DFT results

## CoPRe [Pnma]
GGA-PBE results
DOS within ~0.4 eV of E_F: 0.815 states/eV per atom

## H2O (water) [P4_2nm]
SevenNet-l3i5+D3(BJ) (machine-learned potential) results
total energy with respect to the I41/amd structure: 7.54 meV per atom

## zinc-blende Sn0.5Ge0.5
GGA-PBEsol results
remark: without LO-TO splitting
ω_max(Γ): 228 1/cm

## wurtzite CdSe [P63mc]
GGA-PBE results
computed E_g^dir: 0.543 eV
measured: band gap 1.74 eV (hexagonal)

## ClI2KSn [P4/mmm], under an applied pressure of 4 GPa
HSE results
computed band gap E_g: 0.00 eV

## Hg2Zn3S4Se [Imm2], +1.5% shear strain between [100] and [010]
mBJ results
effective mass of electrons: 0.21 m0

## Mo3Se4Te4V [Cm], +0.5% axial strain in the [100] direction
rev-vdW-DF2 results
mean atomic volume: 22.7 Å³ per atom

## zinc-blende cadmium telluride
GGA-PBE results
mean atomic volume: 36.2 Å³ per atom
measured: volume 34.01 Å³/atom (diffraction)

## GeSiSn [P3m1], -1.2% axial strain in the [0001] direction
optB88-vdW results
DOS within ~0.2 eV of E_F: 0.050 states/eV per atom
E(ε) − E(0): 1.291 meV per atom
stress along the uniaxial loading direction (positive for tension): -1.296 GPa

## AlCdClS2 [P2/m], under an applied pressure of 1.5 GPa
HSE06@PBE results
computed E_g^dir: 2.560 eV

## CoCl2 (cobalt(II) chloride), 2D sheet
r²SCAN results
lowest optical phonon frequency at Γ (imaginary shown as negative): 159.0 1/cm

## BiP (bismuth phosphide), 2D sheet
GGA-PBE results
remark: doubtful: it includes the strain energy of another functional's geometry
formation energy per atom: 0.17 eV/atom

## ordered Ga0.875Al0.125P0.375As0.625 [Pm], -1% biaxial strain parallel to (001)
PET-OMAD-S (machine-learned potential) results
E(ε) − E(0): 2.177 meV per atom
mean in-plane stress σ_∥ (positive = tensile): -1.628 GPa

## low cristobalite (silicon dioxide)
LDA results
hole effective mass m_h* harmonically averaged over directions: 1.918 m0

## AuI6InK2 [P4/mmm], under an applied pressure of 4 GPa
SevenNet-0 (machine-learned potential) results
mean atomic volume: 36.6 Å³ per atom

## InAlO3 [R32]
GGA-PBEsol results
mean atomic volume: 10.6 Å³ per atom

## Ga2Pt2SrTi [Imm2], under an applied pressure of 0.5 GPa
rev-vdW-DF2 results
computed band gap E_g: 0.00 eV

## O10Ta3V [Amm2]
WC results
mean atomic volume: 16.2 Å³ per atom

## CGeSi2 [P6_3mc]
PET-OMat-S (machine-learned potential) results
mean atomic volume: 15.3 Å³ per atom

## NbSe4Sn [P2/m], cell parameters taken from NbSnS4
PBE+rVV10L results
computed band gap E_g: 0.00 eV

## N5Ti4W [Immm]
GGA-PBEsol results
mean atomic volume: 9.4 Å³ per atom

## Al8La2Mo [P4/mmm]
MACE-MPA-0 (machine-learned potential) results
polycrystalline shear modulus in the Voigt-Reuss-Hill approximation: 49.61 GPa
modulus of elasticity (Hill average): 119.1 GPa
C11: 129.1 GPa
C12: 22.91 GPa
C13: 44.03 GPa
C33: 117.7 GPa

## double perovskite barium magnesium tungstate [Fm-3m], -4.5% [001] uniaxial strain, lateral dimensions fixed
GGA-PBE results
remark: without LO-TO splitting
ω_max(Γ): 831 1/cm
measured: unstrained Ba2MgWO6 (Fm-3m): highest zone-centre phonon 812 cm⁻¹ (powder, Raman)

## TiSiC2 [P63mc]
GGA-PBEsol results
remark: doubtful
direction-averaged optical dielectric constant: 13.06
directionally averaged long-wavelength refractive index: 3.614